1. Y2V2O3Se2 (I4/mmm): r2SCAN meta-GGA formation energy per atom -2.56 eV atom⁻¹
2. scandium titanium beryllium carbide ScTi2BeC4 (Immm, no. 71): r2SCAN meta-GGA K0 217 GPa
3. calcium beryllium carbide CaBeC (P63/mmc, no. 194): r2SCAN meta-GGA volume 12.3 A^3/atom
4. FeCoB (P6222): r2SCAN meta-GGA total magnetic moment per atom 1.23 μB/atom
5. scandium tantalum carbide ScTaC2 (P63/mmc, no. 194): r2SCAN meta-GGA formation energy per atom -0.68 eV atom⁻¹
6. lithium platinum oxide Li2PtO3 (C2/m, no. 12): G0W0 with spin-orbit coupling theoretical Eg 3.97 eV; vs experiment: band gap 2.3 eV (UV-visible reflectance)
7. tungsten technetium chloride WTcCl7 (C2/m, no. 12): r²SCAN+U+rVV10 volume 24.2 A^3/atom
8. lithium nickel oxide Li3Ni4O7 (R3, no. 146): r²SCAN+U+rVV10 total magnetic moment per atom 0.07 μB/atom
9. intermetallic Os3Al5 (P4/mmm, no. 123): r2SCAN meta-GGA density 10.68 g/cm3, E_compound − E_competing phases 7 meV/atom, E_coh 5.88 eV atom⁻¹, density of states at the Fermi level 0.19 per eV per atom
10. BaAlBO4 (Pna21, no. 33): DD-RSH-CAM with spin-orbit coupling theoretical Eg 8.12 eV
11. LuB3O6 (Pca21, no. 29): G0W0 with the Bethe-Salpeter equation (from r²SCAN) (remark: estimated for the indirect exciton, with the direct one at 7.74 eV) theoretical Eg^opt (G0W0+BSE) 7.57 eV
12. rubidium potassium lead oxide RbKPbO3 (C2/c, no. 15): r2SCAN meta-GGA formation energy per atom -1.37 eV atom⁻¹